[DFT (r2SCAN)] Ni3AlZn2Ga (space group C2/m): volume per atom = 13.0 Å³ per atom
[DFT (r2SCAN)] HfNi6Ge6 (space group #191), -0.75% biaxial strain parallel to (0001): volume per atom = 13.1 Å³ per atom
[TPSSh] Pb5H10N2Te2 (space group #15), at 6 GPa: calculated min. direct gap = 1.649 eV
[SevenNet-0 (machine-learned potential)] Lu2ZrTaN4 (space group #10): formation enthalpy = -1.67 eV per atom
[r2SCAN+D3(BJ)] C3H9ISn (space group P21/m), at 4.5 GPa: volume per atom = 10.1 Å³ per atom
[PET-OMat-S (machine-learned potential)] Fe6In2N (space group P4/mmm) (remark: without LO-TO splitting): highest optical phonon frequency at Γ = 501 cm^-1
[r2SCAN+rVV10+SOC] lutetium oxide bromide (LuOBr) (space group #59): calculated min. direct gap = 4.915 eV
[DFT (r2SCAN)] Al2Bi2Se5 (space group #164), at the lattice parameters of In2Bi2Se5: mean density of states in a window of roughly ±0.2 eV centred on E_F = 0.258 states/eV per atom
[hybrid DFT (HSE06)] TiZrTaSe6 (space group #156), +3% biaxial strain parallel to (0001): mean density of states in a window of roughly ±0.2 eV centred on E_F = 0.330 states/eV per atom
[AK13] zircon-type scandium orthovanadate (space group #141), biaxially strained by +3% in the (001) plane, cell otherwise fixed: calculated band gap = 3.17 eV [experiment: unstrained ScVO4 (I41/amd): optical gap 3.49 eV (77 K, lowest band of the luminescence excitation spectrum)]
[DFT (LDA)] silicon(IV) chloride (SiCl4) (space group #217): second-order elastic constant C11 = 7.10 GPa, second-order elastic constant C12 = 8.40 GPa, second-order elastic constant C44 = 7.98 GPa
[DFT (r2SCAN)] Sr2SnSb2 (space group #36): volume per atom = 34.9 Å³ per atom
[SevenNet-0 (machine-learned potential)] Tl3WO3F3 (space group #146), at 4 GPa: volume per atom = 17.5 Å³ per atom
[rVV10] C5H5Cl3GaN (space group P21/c): isotropic shear modulus μ (Hill approximation) = 4.54 GPa, Young's modulus E in the Hill approximation = 12.08 GPa, Hill-averaged Poisson ratio = 0.329
[hybrid DFT (HSE06)] SrMoS4 (space group #141): calculated band gap = 1.84 eV
[PBEsol+DMFT] MnAg9Au2 (space group #123), at the lattice parameters of MnPd9Au2: calculated band gap = 0.00 eV
[DFT (r2SCAN)] Zr2N2Te (space group #194): formation enthalpy = -1.69 eV per atom
[rSCAN] GaGe (space group #216), at the lattice parameters of SnGe: mean density of states in a window of roughly ±0.2 eV centred on E_F = 0.710 states/eV per atom, average Fermi velocity = 6.414 10⁵ m/s
[GLLB-SC] chalcopyrite AgAlS2 (space group I-42d), +3% shear strain between [110] and [001] (remark: doubtful): directionally averaged hole effective mass (harmonic mean) = 0.978 m₀
[PET-OMat-S (machine-learned potential)] UCd2P2O10 (space group #12): lowest Γ-point phonon frequency excluding acoustic modes (imaginary reported as negative) = 53.61 cm^-1
[DFT (r2SCAN)] BaCa3Se4 (space group Cmmm): volume per atom = 28.9 Å³ per atom
[DFT (r2SCAN)] ZrCu2Sb (space group P63/mmc): volume per atom = 17.1 Å³ per atom
[hybrid DFT (HSE06)] Ga8PAs4Sb3 (space group R3m): calculated min. direct gap = 0.161 eV
[HSE03] TiMnIrRu (space group #131): mean density of states in a window of roughly ±0.4 eV centred on E_F = 0.403 states/eV per atom, spin polarisation of the electronic states near the Fermi level = 73.14 %, largest local spin magnetic moment μ_spin = 4.062 μB